hybrid DFT (HSE06) run on orthorhombic ScAl3N4 [Amm2, No. 38] finished: calculated least direct gap = 4.37 eV
DFT (r2SCAN) run on paramelaconite (Cu4O3) finished: calculated least direct gap = 0.71 eV; vs lab value: Cu4O3 (tetragonal paramelaconite, I41/amd): smallest direct gap 1.65 eV (film, UV-vis transmittance and reflectance)
r2SCAN+rVV10 run on rhombohedral Ga3GeSe3 [R3m, No. 160] finished: calculated least direct gap = 0.88 eV
hybrid DFT (HSE06) run on trigonal Bi2Se3 [P-3c1, No. 165] finished: calculated least direct gap = 0.91 eV; vs lab value: Bi2Se3 (tetradymite, R-3m): band gap 0.27 eV (298 K)
r2SCANh run on CuAu-I ordered InGaAs2 [P-4m2, No. 115] finished: calculated least direct gap = 0.78 eV, density = 5.48 g/cm³, energy above competing phases = 24 meV/atom; vs lab value: Ga0.5In0.5As (alloy, F-43m): band gap 0.72 eV (polycrystal, 300 K, direct, n = 5e16 to 2.5e18 cm-3, photoconductivity)
PBE0 run on monoclinic CsNaLiAlO3 [Cc, No. 9] finished: calculated least direct gap = 5.57 eV, density = 3.72 g/cm³
hybrid DFT (HSE06) run on orthorhombic La2NpO6 [Fddd, No. 70] finished: calculated least direct gap = 2.50 eV
r2SCAN+rVV10 run on tetragonal MgCdSn2As4 [I-4, No. 82] finished: calculated least direct gap = 0.55 eV
hybrid DFT (HSE06) run on pyrochlore-type La2Zr2O7 finished: calculated least direct gap = 5.65 eV, calculated band gap with spin-orbit coupling = 5.62 eV, density = 6.06 g/cm³, energy above competing phases = -54 meV/atom; vs lab value: density 6 g/cm³ (pyrochlore, theoretical density from XRD lattice parameter, X-ray diffraction)
hybrid DFT (HSE06) run on calcite-type AlBO3 finished: calculated least direct gap = 8.05 eV
DFT (r2SCAN) run on trigonal LaIr2O6 [P-31m, No. 162] finished: calculated least direct gap = 0.39 eV
hybrid DFT (HSE06) run on orthorhombic CsMgBi [Cmcm, No. 63] finished: calculated least direct gap = 0.82 eV